First-principles data

## beta-HgS
PBE results
V/N: 27.1 Å^3/atom
experiment: volume 25.05 Å³/atom (diffraction)

## AlS in P6$_3$mc, Br atom occupying a S lattice site (site 1 of 4), sublattice concentration 1/24
r2SCAN+D3(BJ) results
remark: doubtful
calculated max. energy gap near E$_F$: 1.421 eV

## rutile O$_2$V, Cr atom occupying a vanadium lattice site, doped with 12.5% chromium
PBE results
electronic density of states near the Fermi level (within about 0.4 eV): 0.615 states/eV per atom
spin polarization near E$_F$: 60.64 %
net spin magnetic moment per cell: 5.822 Bohr magnetons
maximum atom-resolved spin moment: 0.784 Bohr magnetons

## tetragonal C$_2$La, neutral O at an interstitial site, 24 atoms per supercell
PBE results
largest displacement of a host atom: 0.329 Å